compound & space group & system & method & remark & result & expt. \\
\hline
Mg$_{3}$Pb$_{5}$S$_{8}$ & R3m & with the lattice vectors of Mg$_{3}$Cd$_{5}$S$_{8}$ & HSE06 hybrid DFT & - & computed minimum direct band gap 0.970 eV & - \\
LiAlO$_{2}$ (lithium aluminum oxide) & I$\bar{4}$2d & - & DFT-LDA & - & formation energy from the elements -3.1 eV/atom & LiAlO2 (P41212): formation enthalpy = -1188 kJ/mol (298.15 K, isoperibol solution calorimetry) \\
PbZnSSe & P63mc & - & PBE0 & - & computed band gap 2.2 eV & - \\
WNb$_{3}$S$_{7}$Te & Pm & under 1.5 GPa pressure & r2SCAN+rVV10 & - & average volume per atom 20 Å³/atom & - \\
HfNi$_{7}$ & P$\bar{6}$m2 & - & HSE06 hybrid DFT & doubtful: the cell isn't fully relaxed & net magnetic moment μ 0.5 μB/atom & - \\
YGaB$_{2}$O$_{6}$ & R$\bar{3}$ & - & DFT (PBEsol) & - & C13 111.4 GPa; C33 206.7 GPa; C44 69.60 GPa; Poisson's ratio (Voigt–Reuss–Hill average) 0.310; polycrystalline longitudinal elastic wave velocity v$_{l}$ 7.719 km/s; polycrystalline transverse sound velocity 4.051 km/s & - \\
Ba$_{2}$SrCaSe$_{3}$S & C2/m & ordered C2/m structure with 50% unlike-atom pairs & HSE06 hybrid DFT & - & computed band gap 2.9 eV & - \\
Mg$_{4}$Sn$_{3}$S$_{7}$ & Imm2 & under 1 GPa pressure & r2SCANh & - & average volume per atom 21 Å³/atom & - \\